Calculated properties

Crystal & Space group & System & Theory & Remark & Result & observed \\
\hline
AuLa$_{2}$LiO$_{2}$S$_{2}$ & P-4m2, no. 115 & - & r2SCAN & - & ΔE$_{f}$ -2.46 eV per atom & - \\
Ar & Fm-3m, no. 225 & at 2 GPa & PBEsol+D3 & - & enthalpy relative to the bcc phase -12.95 meV per atom & - \\
Ir3AgCu4 & Cm & +0.5% biaxial strain in the (001) plane & PET-OMAD-S (machine-learned potential) & - & strain energy per atom 0.682 meV per atom; mean biaxial stress (tension positive) 1.611 GPa & - \\
Sc$_{2}$W & I4/mmm, no. 139 & on the lattice of U2W & PBEsol & - & calculated band gap 0.00 eV & - \\
C$_{6}$H$_{4}$N$_{2}$O$_{4}$ & P2$_{1}$/c, no. 14 & - & r2SCAN+D3(BJ) & - & median optical excitation energy 5.754 eV & - \\
La4Ti3O12 & R-3 & - & PBEsol & - & mean atomic volume 12.1 Å³ per atom & volume = 12.33 Å³/atom (diffraction) \\
Ba2SeH2 & I4/mmm & +1.6% uniaxial strain along [100], other dimensions held & PBEsol & doubtful: two programs disagree under PBEsol & hole effective mass (harmonic mean over directions) 2.261 mₑ & - \\
Na2AgCl & Cmcm & - & PBEsol & - & electronic density of states near the Fermi level (within about 0.2 eV) 0.174 states/eV per atom; Hill-averaged shear modulus G$_{H}$ 8.09 GPa; VRH Young's modulus 21.50 GPa; Poisson's ratio ν$_{H}$ in the Hill approximation 0.328; isotropic aggregate V$_{P}$ 3.105 km s⁻¹; polycrystalline transverse sound velocity 1.570 km s⁻¹ & - \\
C$_{4}$F$_{6}$ & R-3m, no. 166 & +3% biaxial strain in the (0001) plane & PBEsol+D3(BJ) & - & strain energy per atom 3.163 meV per atom; mean biaxial stress (tension positive) 1.277 GPa & - \\
ordered Mg$_{0.75}$Hg$_{0.25}$S$_{0.25}$Se$_{0.75}$ & Pm, no. 6 & - & LDA & doubtful: it includes the strain energy of another functional's geometry & ΔE$_{f}$ -1.01 eV per atom & - \\
monoclinic BaBiO$_{3}$ & C2/m, no. 12 & - & SevenNet-l3i5 (machine-learned potential) & - & mean atomic volume 17.2 Å³ per atom & volume = 16.42 Å³/atom (diffraction) \\
Ba3IrO6 & C2/m & -1.2% biaxial strain in the (010) plane & mBEEF & - & maximum atom-resolved spin moment 1.580 μB & - \\